Calculated properties

Calculations on cubic LiYAuIn intermetallic (No. 216) (on the lattice of LiYAuAl) with HSEsol yield a calculated band gap E<sub>g</sub> of 0.39 eV. Calculations on NaLi2BiBr6 (R-3) (+0.75% biaxial strain in the (0001) plane) with HSE06 yield a calculated band gap E<sub>g</sub> of 4.21 eV. With HSE06, we obtain for orthorhombic Hf<sub>2</sub>SnSiO<sub>8</sub> (No. 65) (on the lattice of SnGe2SiO8) a calculated band gap E<sub>g</sub> of 4.17 eV. Calculations on trigonal Ti<sub>2</sub>TaSiC<sub>4</sub> (No. 156) (-2.4% uniaxial strain along [0001], other dimensions held) with r²SCAN yield a calculated band gap E<sub>g</sub> of 0.00 eV. With HSE06+D3(BJ), we obtain for orthorhombic PtNO<sub>2</sub>F<sub>6</sub> (No. 65) (remark: doubtful: it relaxed to a cell whose proportions differ from the given one's by over 8%) a calculated band gap E<sub>g</sub> of 1.47 eV. Calculations on IrN2 (P21/c) (+1.2% biaxial strain in the (010) plane) with r2SCAN+D3(BJ)-ATM yield a calculated band gap E<sub>g</sub> of 0.41 eV. With HSE06, we obtain for orthorhombic cobalt iridium germanide (CoIrGe<sub>2</sub>) (No. 31) (remark: doubtful: it relaxed to a cell whose proportions differ from the given one's by over 8%) a calculated band gap E<sub>g</sub> of 0.00 eV. With HSE06+D3(BJ), we obtain for rhombohedral Zn<sub>2</sub>SiGeSe<sub>6</sub> (No. 146) (+0.75% uniaxial strain along [0001]) a calculated band gap E<sub>g</sub> of 1.03 eV. With HISS, we obtain for orthorhombic W<sub>3</sub>Ta<sub>8</sub>Mo intermetallic (No. 71) a calculated band gap E<sub>g</sub> of 0.00 eV. With HSE06, we obtain for monoclinic barium molybdenum oxide (Ba<sub>3</sub>MoO<sub>6</sub>) (No. 12) a calculated band gap E<sub>g</sub> of 3.30 eV. With r2SCAN50, we obtain for α-ZrNCl a calculated band gap E<sub>g</sub> of 5.77 eV. In the lab, ZrNCl (R-3m) shows a band gap of 3.0 eV. Calculations on orthorhombic Ta<sub>3</sub>Ga intermetallic (No. 59) with r2SCAN+SOC yield a calculated band gap E<sub>g</sub> of 0.00 eV. Calculations on cubic CdSe (No. 216) with HSEsol yield a calculated band gap E<sub>g</sub> of 1.35 eV. As measured, CdSe (F-43m) has a band gap of 1.7 eV (zincblende, 300 K). With HSE06, we obtain for tetragonal indium aluminum arsenide (In<sub>4</sub>AlAs<sub>5</sub>) (No. 119) a calculated band gap E<sub>g</sub> of 0.80 eV. Calculations on trigonal indium gallium phosphide (InGa<sub>5</sub>P<sub>6</sub>) (No. 156) with B3LYP yield a calculated band gap E<sub>g</sub> of 2.17 eV. With PBEsol, we obtain for cubic AlAs a calculated band gap E<sub>g</sub> of 1.34 eV. Experimentally, it has a band gap of 2.15 eV (300 K).